Computed values

1. NbNO [I41md], (110) surface, 5.6 Å thick film: HSE06@PBE calculated VBM–CBM gap 3.3 eV; vs observed: NbNO (P21/c): band gap 2.1 eV (film)
2. WMoO6 [Amm2]: HSE06@PBE calculated VBM–CBM gap 1.8 eV
3. Ga2AsN [P-4m2]: r²SCAN+D4 calculated VBM–CBM gap 0.0 eV
4. NbWS4 [Pm]: LDA calculated VBM–CBM gap 0.0 eV